Simulation summary

When the neutral potassium self-interstitial in InKO2 (R-3m) (cell size N_atoms = 28) is calculated with HSE06, the calculated widest band gap in the vicinity of the Fermi level is 3.577 eV and the calculated HOMO-LUMO gap is 0.000 eV. We ran LDA on Rh2BaF12 (P-1) and found that its calculated widest band gap in the vicinity of the Fermi level is 2.017 eV and its calculated HOMO-LUMO gap is 0.000 eV. When a neutral potassium vacancy defect in KIBr2 (R-3m) (cell size N_atoms = 28) is calculated with GGA-PBEsol, the calculated widest band gap in the vicinity of the Fermi level is 1.899 eV and the calculated HOMO-LUMO gap is 0.000 eV. When a cadmium dopant on an indium site (site 1 of 2) in AlIn2As3 (P63mc) (substituted fraction x = 1/16) is calculated with HSE06 (remark: doubtful), the calculated widest band gap in the vicinity of the Fermi level is 0.852 eV, the total magnetic moment per cell is 0.000 μ_B and the highest spin moment of any atom is 0.000 μ_B. When an aluminum dopant on a silicon site in Mg2SiO4 (Fddd) (substituted fraction x = 1/4) is calculated with r²SCAN, the calculated widest band gap in the vicinity of the Fermi level is 4.628 eV and the calculated HOMO-LUMO gap is 0.000 eV. In experiments on undoped Mg2SiO4 (forsterite, Pnma), the band gap is 8.4 eV (single crystal). When Cd substituting for Pt in PtS (P42/mmc) (1 in 16) is calculated with DD-r2SCANH, the calculated widest band gap in the vicinity of the Fermi level is 1.141 eV and the calculated HOMO-LUMO gap is 1.141 eV. In the lab, PtS (tetragonal, B17, P42/mmc) shows a band gap of 0.64 eV (polycrystal, thermal gap, p-type). We ran HSE06 on a fluorine dopant on an oxygen site in CdGeTeO6 (P312) (substituted fraction x = 1/18) and found that its calculated widest band gap in the vicinity of the Fermi level is 2.535 eV and its calculated HOMO-LUMO gap is 0.000 eV. We ran HSE06 on Li2ZnGeS4 (Pc) and found that its calculated widest band gap in the vicinity of the Fermi level is 3.909 eV and its calculated HOMO-LUMO gap is 3.909 eV. When it is measured, the band gap is 3.49 eV (β, monoclinic). When a neutral In-on-Al antisite (site 3 of 3) in InGa4Al3Se8 (P3m1) (64-atom cell) is calculated with PBEsol+D3(BJ), the calculated widest band gap in the vicinity of the Fermi level is 1.150 eV and the calculated HOMO-LUMO gap is 1.150 eV. We ran HSE06 on Ti substituting for Se in TeSeO4 (Cc) (1 in 4) and found that its calculated widest band gap in the vicinity of the Fermi level is 4.146 eV and its calculated HOMO-LUMO gap is 4.146 eV. We ran HSE06 on a fluorine dopant on an oxygen site (site 11 of 14) in La2Si2O7 (P1) (substituted fraction x = 1/28) (remark: doubtful: the k-mesh, or the interpolation on it, may be too coarse) and found that its calculated widest band gap in the vicinity of the Fermi level is 5.215 eV, its calculated HOMO-LUMO gap is 0.000 eV, its total magnetic moment per cell is 0.000 μ_B and its highest spin moment of any atom is 0.049 μ_B. We ran sX-LDA on a silver dopant on a copper site in Cu2MgSiS4 (Pmn21) (12.5% Ag doping) and found that its calculated widest band gap in the vicinity of the Fermi level is 2.920 eV and its calculated HOMO-LUMO gap is 2.920 eV. When undoped Cu2MgSiS4 (Pmn21) is measured, the band gap is 3.2 eV (powder, UV/Vis/NIR diffuse reflectance).